{"compound": "Pt₃Pd₅Mo₄", "space_group": "C2", "method": "r²SCAN", "volume per atom [A^3/atom]": 15.0}
{"compound": "AgK₂Cs₃Sb₂", "space_group": "R3̄m", "system": "-3.6% biaxial strain parallel to (101̄0)", "method": "r²SCAN", "volume per atom [A^3/atom]": 39.8}
{"compound": "triuranium octaoxide", "space_group": "P3̄1m", "observed": "volume 15.12 Å³/atom (diffraction)", "method": "CHGNet 0.3.0 (machine-learned potential)", "volume per atom [A^3/atom]": 13.8}
{"compound": "Pd3Ni3Cd2", "space_group": "Pmmm", "method": "GGA-PBEsol", "volume per atom [A^3/atom]": 14.0}
{"compound": "C₂₀H₁₄N₂S₆", "space_group": "P2₁/c", "system": "at a pressure of 3 GPa", "observed": "C20H14N2S6 (P21/c) at ambient pressure: volume 12.11 Å³/atom (271 K, diffraction)", "method": "rVV10", "remark": "doubtful: the cell isn't fully relaxed", "volume per atom [A^3/atom]": 10.2}
{"compound": "ordered TaSi₂.₅Ge₁.₅C₂", "space_group": "R3m", "system": "at a pressure of 1 GPa", "method": "r²SCAN", "volume per atom [A^3/atom]": 14.5}
{"compound": "Ag₂Nb", "space_group": "Immm", "method": "GGA-PBEsol", "volume per atom [A^3/atom]": 16.7}
{"compound": "WTiO4", "space_group": "I41md", "system": "+1.6% biaxial strain in the (001) plane", "method": "r²SCAN", "volume per atom [A^3/atom]": 11.1}